First-principles data

In the lab, NiO (Fm-3m) shows a shear modulus of 90.8 GPa (at 298 K, from the elastic constants) and a Young's modulus of 231.9 GPa (single crystal, 298 K). According to r2SCAN+U, cubic NiO (Fm-3m) has a shear modulus μ of 108 GPa and an elastic modulus (E) of 277 GPa.